First-principles data

Within r²SCAN+rVV10, monoclinic C15H20BrNO3 (P2_1) is found to have a volume per atom of 9 Å^3/atom.
Within DFT (r2SCAN), tetragonal Co2FeW (P4/mmm) is found to have a volume per atom of 12 Å^3/atom.
Within DFT (r2SCAN), tetragonal CaCoPZn (P4/nmm) is found to have a volume per atom of 18 Å^3/atom.
rhombohedral Al6AuBa2Si4 (R-3m) was studied in DFT (r2SCAN), where its volume per atom equals 23 Å^3/atom.
Within DFT (r2SCAN), Sr2Zn5Si3 (P4mm) is found to have a volume per atom of 19 Å^3/atom.
rhombohedral Ba3LiNbO6 (R-3c) was studied in DFT (r2SCAN), where its volume per atom equals 16 Å^3/atom.
Within r²SCAN+rVV10, triclinic Cl7RbSb2 (P-1) is found to have a volume per atom of 30 Å^3/atom.
trigonal Cd2Cl9Cs3Mg (P-3m1) was studied in r²SCAN+rVV10, where its volume per atom equals 27 Å^3/atom.
hexagonal P4Rb6V (P6_3mc) was studied in r²SCAN+rVV10, where its volume per atom equals 34 Å^3/atom.
cubic IrScYZn (F-43m) was studied in DFT (r2SCAN), where its volume per atom equals 19 Å^3/atom.
morinite (NaCa2Al2(PO4)2(OH)F4·2H2O) was studied in DFT (r2SCAN), where its volume per atom equals 10 Å^3/atom. Measurements on it find a volume of 9.82 Å³/atom (diffraction).
Within r²SCAN+U, rhombohedral Hg2NiO6Te (R-3) is found to have a volume per atom of 12 Å^3/atom.